DFT results

Formula	Space group	Case	Functional	Remark	Result	expt.
Ba2PbTiO6	Pmm2	-3.6% uniaxial strain along [100]	DFT-r2SCAN	-	lattice constant a 4.004 Å; lattice constant b 8.301 Å; lattice constant c 4.306 Å; density 7.260 g/cm³; mean distance to the nearest neighbour 2.134 Å; shortest distance from Pb to its first shell of neighbours 2.017 Å	-
Zn₄S₃Se	P3m1	+2% uniaxial deformation along [0001], cell otherwise fixed	PET-MAD-S 1.6 (machine-learned potential)	-	energy relative to the unstrained cell 3.434 meV/atom; uniaxial stress, positive in tension 2.645 GPa	-
SnSi₄C₅	P3m1	(0001) in-plane biaxial strain of -0.75%	DFT-PBEsol	-	hole mass (harmonic mean over directions) 0.595 m_e; energy relative to the unstrained cell 2.185 meV/atom; mean in-plane stress, positive in tension -3.912 GPa	-
RbKSb2O6	P4/mmm	-	MACE-MPA-0 (machine-learned potential)	-	shear modulus (Hill average) 94.90 GPa; Young's modulus (Hill average) 227.7 GPa; Poisson's ratio (Hill average) 0.200; longitudinal speed of sound in a polycrystal 6.620 km/s; transverse speed of sound in a polycrystal 4.056 km/s; elastic Debye temperature 561.8 K	-
H₂SeO₄	P2₁2₁2₁	+0.5% strain applied along the [010] axis	rev-vdW-DF2	doubtful	hole mass (harmonic mean over directions) 4.873 m_e	-
SnGe₃Si₂N₈	Pm	under biaxial strain of +1.5% in the (001) plane, other dimensions fixed	DFT (LDA)	-	hole mass (harmonic mean over directions) 1.596 m_e; energy relative to the unstrained cell 5.780 meV/atom; mean in-plane stress, positive in tension 5.129 GPa	-
ScTaO4	Cmmm	-	DFT-PBEsol	-	formation energy -3.24 eV per atom	-
W₂SeTe₃	Pm	-	PBE+D3(BJ)	-	volume 23.7 Å³ per atom	-
MgSe	P6₃mc	-	DFT-r2SCAN	-	volume 26.2 Å³ per atom	-
Cd₅Hg₃Te₈	Pm	(010) in-plane biaxial strain of +1.5%	DFT (LDA)	-	lattice constant a 7.975 Å; lattice constant b 4.483 Å; lattice constant c 15.14 Å; density 6.704 g/cm³; mean distance to the nearest neighbour 2.797 Å; shortest distance from Hg to its first shell of neighbours 2.802 Å	-
Ba₂SrTi₃O₉	Amm2	-	mBJ	doubtful	hole mass (harmonic mean over directions) 1.423 m_e	-
AgReS₄	I4₁/amd	-	SCAN	-	electron effective mass 2.61 electron masses	-
Hf2SnSe6	P-3m1	-	MS2	-	computed band gap 0.58 eV	-
L12 Au3Pd	Pm-3m	-	DFT-PBEsol	-	mean Fermi velocity 8.200 10⁵ m/s; shear modulus (Hill average) 28.54 GPa; Young's modulus (Hill average) 81.31 GPa; elastic constant C11 200.4 GPa; elastic constant C12 168.3 GPa; elastic constant C44 41.95 GPa	-
Li₂MnTa₃O₈	R3m	-	DFT-r2SCAN	-	density of states within about 0.4 eV of the Fermi level 0.275 states/eV per atom; spin polarisation near the Fermi level 7.85 %; largest spin moment on one atom 4.314 μB	-
MnNiP	P6̄2m	(112̄0) in-plane biaxial strain of -0.8%	DFT-PBEsol	-	volume 10.9 Å³ per atom	-
GeSi₃	R3m	(0001) in-plane biaxial strain of -3%	GFN1-xTB (tight binding)	without LO-TO splitting	highest zone-center phonon 484 cm⁻¹	Si0.75Ge0.25 (diamond-type random alloy, Fd-3m): highest zone-centre phonon = 502 cm⁻¹ (film, 300 K, Raman scattering)
AuInSn₃	Cc	-0.5% strain applied along the [001] axis	RPBE	-	density of states within about 0.2 eV of the Fermi level 0.385 states/eV per atom	-
Mn2AsPS6	-	sheet	DFT-r2SCAN	doubtful	ionization energy 5.54 eV	-
Cs2TlNiF6	Fm-3m	at 10 GPa	DFT-PBEsol	-	density of states within about 0.2 eV of the Fermi level 0.142 states/eV per atom; spin polarisation near the Fermi level 97.35 %; largest spin moment on one atom 1.078 μB	-
CaAg	Cmcm	-	DFT-PBEsol	-	volume 25.8 Å³ per atom	volume = 27.05 Å³/atom (diffraction)
BaZn₂PAs	P3m1	same cell size and shape as SrZn₂PAs	DFT-PBEsol	-	mean distance to the nearest neighbour 2.574 Å; mean distance from the Ba site to its 6 nearest neighbours 3.102 Å	-
L10 FePd	P4/mmm	spin-polarized, FM	r2SCAN+rVV10	-	density of states within about 0.4 eV of the Fermi level 0.605 states/eV per atom; spin polarisation near the Fermi level -58.95 %; largest spin moment on one atom 3.177 μB	FePd (P4/mmm): ordered moment = 3.01 μB (for Fe, extrapolated from room temperature to 0 K, by neutron diffraction)
MgZnSi₂O₆	Cm	-	DFT-PBEsol	-	shortest distance from Si to its first shell of neighbours 1.602 Å; longest distance from Si to its first shell of neighbours 1.702 Å	-